Calculated properties

With LDA, we obtain for orthorhombic ZrSnTe<sub>10</sub> in Amm2, No. 38 (under 8 GPa) a N(E) within ~0.4 eV of E<sub>F</sub> of 0.446 states/eV per atom.

Calculations on tetragonal Ti<sub>5</sub>Al<sub>11</sub> in P4mm, No. 99 (uniaxially strained by +2.4% along [110]) with optB88-vdW yield a N(E) within ~0.4 eV of E<sub>F</sub> of 0.482 states/eV per atom.

Calculations on tetragonal BaYFe<sub>4</sub>O<sub>7</sub> with PBEsol yield a N(E) within ~0.4 eV of E<sub>F</sub> of 0.548 states/eV per atom, a spin polarization near the Fermi level of -92.45 % and a maximum atom-resolved spin moment of 3.608 Bohr magnetons.

With r2SCAN, we obtain for tetragonal MnN in I4/mmm, No. 139 ((100) plane strained biaxially by -2%) a N(E) within ~0.4 eV of E<sub>F</sub> of 0.298 states/eV per atom, a maximum atom-resolved spin moment of 3.353 Bohr magnetons, an E<sub>strain</sub> of 11.27 meV/atom and an average in-plane stress (tensile positive) of -10.31 GPa. Experiment gives unstrained MnN (theta-MnN, tetragonally distorted NaCl type, I4/mmm) an ordered moment of 3.3 μB (for Mn, 300 K, neutron powder diffraction).

With LDA, we obtain for orthorhombic Ir<sub>4</sub>SiGe in Pmn2<sub>1</sub>, No. 31 (cell parameters taken from Co<sub>4</sub>SiGe) a N(E) within ~0.4 eV of E<sub>F</sub> of 0.365 states/eV per atom.

With PBEsol, we obtain for monoclinic Ir<sub>2</sub>Co<sub>8</sub>NiRu in C2, No. 5 a N(E) within ~0.4 eV of E<sub>F</sub> of 1.431 states/eV per atom, a spin polarization near the Fermi level of -21.47 % and a maximum atom-resolved spin moment of 1.457 Bohr magnetons.

With r2SCAN, we obtain for tetragonal Co<sub>4</sub>Si in I4/m, No. 87 ((001)-layered antiferromagnetic order) a N(E) within ~0.4 eV of E<sub>F</sub> of 1.349 states/eV per atom, a maximum atom-resolved spin moment of 0.000 Bohr magnetons and an energy relative to the ferromagnetically initialized state of 198.6 meV per Co atom.

With PBEsol, we obtain for Pd5P in C2/m a N(E) within ~0.4 eV of E<sub>F</sub> of 0.640 states/eV per atom.

Calculations on monoclinic Ag<sub>2</sub>PF<sub>8</sub> in C2/m, No. 12 with HSE06+D3(BJ) yield a N(E) within ~0.4 eV of E<sub>F</sub> of 0.170 states/eV per atom.

With r2SCAN, we obtain for orthorhombic Mn<sub>5</sub>Ga<sub>6</sub> in Immm, No. 71 a N(E) within ~0.4 eV of E<sub>F</sub> of 0.475 states/eV per atom, a spin polarization near the Fermi level of -25.61 % and a maximum atom-resolved spin moment of 3.443 Bohr magnetons.

With LDA, we obtain for cubic CuVO<sub>3</sub> in Im-3, No. 204 a N(E) within ~0.4 eV of E<sub>F</sub> of 0.547 states/eV per atom.

With MN15-L, we obtain for orthorhombic CoIrAg<sub>14</sub> in Cmmm, No. 65 a N(E) within ~0.4 eV of E<sub>F</sub> of 0.452 states/eV per atom, a spin polarization near the Fermi level of -29.89 % and a maximum atom-resolved spin moment of 2.210 Bohr magnetons.

Calculations on monoclinic Mn<sub>3</sub>Cu<sub>5</sub> in P2/m, No. 10 (cell parameters taken from Mn<sub>3</sub>Pd<sub>5</sub>) with HSE06 yield a N(E) within ~0.4 eV of E<sub>F</sub> of 0.313 states/eV per atom and a maximum atom-resolved spin moment of 4.458 Bohr magnetons.

Calculations on tetragonal CrRh<sub>2</sub>Pb in I4/mmm, No. 139 ((001) plane strained biaxially by +1%) with TM yield a N(E) within ~0.4 eV of E<sub>F</sub> of 0.597 states/eV per atom and a maximum atom-resolved spin moment of 3.040 Bohr magnetons.

Calculations on rhombohedral Zn<sub>2</sub>SbTi<sub>3</sub>O<sub>8</sub> in R-3m, No. 166 ((10-10) plane strained biaxially by +1%) with GAM yield a N(E) within ~0.4 eV of E<sub>F</sub> of 0.385 states/eV per atom.

Calculations on trigonal Sn<sub>2</sub>Re<sub>2</sub>Se<sub>5</sub>Te<sub>3</sub> in P3m1, No. 156 with MS-PBEl (remark: doubtful: the average over energy may be far from the value at the Fermi level itself, and can even change the other way) yield a N(E) within ~0.4 eV of E<sub>F</sub> of 0.533 states/eV per atom.

With LDA, we obtain for monoclinic Sn<sub>4</sub>S<sub>2</sub>OSe<sub>3</sub>Te<sub>2</sub> in Pm, No. 6 ((001) plane strained biaxially by +2.4%) a N(E) within ~0.4 eV of E<sub>F</sub> of 0.237 states/eV per atom.

With PBEsol, we obtain for tetragonal La<sub>2</sub>MnPt<sub>3</sub>As<sub>4</sub> in P-4m2, No. 115 ((110)-layered antiferromagnetic order) a N(E) within ~0.4 eV of E<sub>F</sub> of 0.447 states/eV per atom, a maximum atom-resolved spin moment of 3.238 Bohr magnetons and a ΔE vs. FM start of -69.80 meV per Mn atom.

With HSE06, we obtain for W2MoSiC4 in P3m1 (P3m1 order with 30% unlike pairs) a N(E) within ~0.4 eV of E<sub>F</sub> of 0.393 states/eV per atom.

Calculations on tetragonal PI<sub>5</sub> in P4/nmm, No. 129 with r²SCAN+D4 (remark: doubtful) yield a N(E) within ~0.4 eV of E<sub>F</sub> of 0.661 states/eV per atom.

Calculations on orthorhombic TiZr<sub>2</sub>Ru<sub>4</sub>Ge<sub>2</sub>Si<sub>2</sub> in Immm, No. 71 with PBEsol yield a N(E) within ~0.4 eV of E<sub>F</sub> of 0.665 states/eV per atom, a G<sub>VRH</sub> of 76.02 GPa, a Hill Young's modulus E<sub>H</sub> of 202.0 GPa, a polycrystalline Poisson's ratio ν (Hill average) of 0.328, an aggregate compressional wave velocity V<sub>P</sub> of 6.041 km s⁻¹ and a speed of sound (shear waves, polycrystal) of 3.054 km s⁻¹.

With r2SCAN, we obtain for tetragonal Co<sub>9</sub>ZnGa<sub>2</sub> in P4/mmm, No. 123 (under 12 GPa) a N(E) within ~0.4 eV of E<sub>F</sub> of 0.926 states/eV per atom, a spin polarization near the Fermi level of -75.95 % and a maximum atom-resolved spin moment of 1.735 Bohr magnetons.

Calculations on Co3AgPt2Sb6 in R-3 with HSE06 yield a N(E) within ~0.4 eV of E<sub>F</sub> of 0.421 states/eV per atom.

With WC, we obtain for CuRh2Se4 in Fd-3m (-2.25% biaxial strain in the (100) plane) a N(E) within ~0.4 eV of E<sub>F</sub> of 0.444 states/eV per atom.

With WC, we obtain for orthorhombic ZrIrSi in Pnma, No. 62 a N(E) within ~0.4 eV of E<sub>F</sub> of 0.536 states/eV per atom.

With r2SCAN, we obtain for monoclinic Au<sub>8</sub>Sn<sub>3</sub> in C2/m, No. 12 a N(E) within ~0.4 eV of E<sub>F</sub> of 0.307 states/eV per atom.

Calculations on trigonal MnTiSb<sub>2</sub> in P-3m1, No. 164 (moments aligned ↑↑↓) with r2SCAN yield a N(E) within ~0.4 eV of E<sub>F</sub> of 0.529 states/eV per atom, a spin polarization near the Fermi level of -0.61 % and a maximum atom-resolved spin moment of 3.921 Bohr magnetons.

With rVV10, we obtain for tetragonal Zr<sub>4</sub>Ti<sub>4</sub>Ag<sub>3</sub>Hg in I4mm, No. 107 a N(E) within ~0.4 eV of E<sub>F</sub> of 0.967 states/eV per atom.

With PBEsol, we obtain for Y4AsSb2Se in Imma (Imma order with 62% unlike pairs) a N(E) within ~0.4 eV of E<sub>F</sub> of 0.259 states/eV per atom, a G<sub>VRH</sub> of 45.84 GPa, a Hill Young's modulus E<sub>H</sub> of 113.9 GPa, a highest Γ-point phonon frequency of the simulation cell of 209.6 cm-1, a total-energy difference E − E(ordered P2/m) of 21.43 meV/atom and a polycrystalline Poisson's ratio ν (Hill average) of 0.242.

With r²SCAN-L, we obtain for trigonal ZrTi<sub>4</sub>Te<sub>10</sub> in P-3m1, No. 164 a N(E) within ~0.4 eV of E<sub>F</sub> of 0.495 states/eV per atom.

Calculations on orthorhombic ZrNb<sub>2</sub>WSe<sub>8</sub> in Pmm2, No. 25 (cell parameters taken from VNb<sub>2</sub>WSe<sub>8</sub>) with r²SCAN+D3(BJ) yield a N(E) within ~0.4 eV of E<sub>F</sub> of 0.504 states/eV per atom.

With r²SCAN+SOC, we obtain for Ta8Ru3Cu in P4/mmm a N(E) within ~0.4 eV of E<sub>F</sub> of 0.733 states/eV per atom.